Calculations on ordered La4WTe2Se0.5S0.5 in C2/m with HSE06 yield a volume per atom of 31.6 Å³/atom.
With PBE0-1/3, we obtain for ordered CdS0.25Se0.5Te0.25 in P-4m2 (uniaxial strain ε = -0.5% along [001]) a calculated minimum direct energy gap of 2.611 eV.
Calculations on C20H20S2 in P-1 (external pressure of 2 GPa) with PET-MAD-S 1.6+D3(BJ) (machine-learned potential) yield a volume per atom of 8.3 Å³/atom. Measurements on C20H20S2 (P-1) at ambient pressure find a volume of 10.03 Å³/atom (300 K, diffraction).
Calculations on KAsHf2O6 in Amm2 (at 9 GPa) with r²SCAN yield a directionally averaged hole effective mass (harmonic mean) of 1.785 m₀.
Calculations on Na4GaCl5 in C2/m ((001) plane strained biaxially by +2%, remaining dimensions unchanged) with HSE06 yield a calculated minimum direct energy gap of 4.944 eV, an E_strain of 2.504 meV/atom and an average of the two in-plane principal stresses (tension taken as positive) of 1.045 GPa.
Calculations on PtPd2In in P4/mmm with optB88-vdW yield a second-order elastic constant C13 of 139.4 GPa, a second-order elastic constant C33 of 180.9 GPa, a second-order elastic constant C44 of 67.27 GPa, a Hill-averaged Poisson ratio of 0.374, a polycrystalline longitudinal sound velocity of 4.029 km/s and a vt (polycrystal) of 1.808 km/s.
Calculations on TaRh2Al in P4/mmm with PBEsol yield a formation energy from the elements of -0.81 eV/atom.
With rVV10, we obtain for C17H13F3O5S in P-1 (at 2 GPa) (remark: doubtful) a CBM effective mass of 4.30 m₀.
With PBEsol, we obtain for Cs2SH2Br4 in I4/mmm (remark: doubtful: two programs disagree under PBEsol) a directionally averaged hole effective mass (harmonic mean) of 2.172 m₀.
With PBEsol, we obtain for Co2N in Pnnm a bulk elastic modulus of 279 GPa.
With PBEsol, we obtain for BaCaZr2O6 in Amm2 (remark: doubtful) a directionally averaged hole effective mass (harmonic mean) of 1.823 m₀.
Calculations on C10H2F4O2S in P-1 (external pressure of 2 GPa) with GW (G0W0 from r2SCAN) yield a calculated minimum direct energy gap of 5.565 eV.
Calculations on Cr3Si-type V3Pt (biaxially strained by +2% in the (001) plane) with HSE06 yield an average DOS within approximately ±0.2 eV of the Fermi level of 0.833 states/eV per atom.
Calculations on C3H6Se in P2_1/c with rVV10 yield a formation energy from the elements of -0.10 eV/atom.
With ωB97X, we obtain for LuHI2 in P6_3/mmc (uniaxial strain ε = +0.8% along [11-20]) a calculated minimum direct energy gap of 8.568 eV.
Calculations on CdAl4As2P2S in Pm ((001) plane strained biaxially by +1.5%, remaining dimensions unchanged) with HSE06 yield a calculated E_gap of 2.22 eV.
Calculations on ordered Ga0.4Al0.6N in I4/mmm with HSE06 yield a calculated E_gap of 3.43 eV. Experimentally, Ga0.4Al0.6N (alloy, wurtzite, P63mc) has a band gap of 4.72 eV (film, 295 K, optical transmission).
Calculations on TiV2NbO8 in P2/m (external pressure of 5 GPa) with r²SCAN yield a maximum distance from O to its first-shell neighbors of 2.046 Å and a volume strain εV of -2.041 %.
Calculations on rock-salt MgS in Fm-3m with GW (G0W0 from PBE) yield a calculated E_gap of 4.26 eV.
Calculations on Co2S in Cmcm with rev-vdW-DF2 yield a calculated E_gap of 0.00 eV.
Calculations on Ta5Mn in Cmmm (biaxially strained by -4.5% in the (001) plane) with SevenNet-l3i5 (machine-learned potential) yield a volume per atom of 16.9 Å³/atom.
Calculations on Cu3TaSe4 in I-42m with PET-OMat-S (machine-learned potential) (remark: without LO-TO splitting) yield a top zone-centre optical mode of 254 cm⁻¹.
With DD-r2SCANH, we obtain for NaMgYI6 in P312 a calculated E_gap of 4.92 eV.
Calculations on Ag7In in Fm-3m with MS1 yield an average DOS within approximately ±0.2 eV of the Fermi level of 0.200 states/eV per atom.